First-principles data

According to PBEsol, stannite Cu2ZnGeTe4 has a volume per atom of 26.6 A^3/atom. At the SCAN level, TiP-type HfAs shows a volume per atom of 19.3 A^3/atom. According to PET-OMat-S (machine-learned potential), TiTaRu2Ga4 (P4mm) has a volume per atom of 16.1 A^3/atom. According to PBEsol, LaInHgS3 (Cmcm) (-0.5% uniaxial strain along [100]) has a volume per atom of 27.0 A^3/atom. According to r2SCAN, infinite-layer LaNiO2 (uniaxial [001] strain of +2.4%) has a volume per atom of 13.3 A^3/atom. According to PBEsol, Mg4ZnGa (P4/mmm) has a volume per atom of 19.5 A^3/atom. According to MACE-MPA-0 (machine-learned potential), RuRhFe2P4 (Pm) has a volume per atom of 12.5 A^3/atom. At the LDA level, MnS2 (P63mc) (-3.6% biaxial strain in the (0001) plane) (remark: doubtful) shows a volume per atom of 15.0 A^3/atom. When unstrained MnS2 (Pa-3) is measured, the volume is 18.76 Å³/atom (diffraction).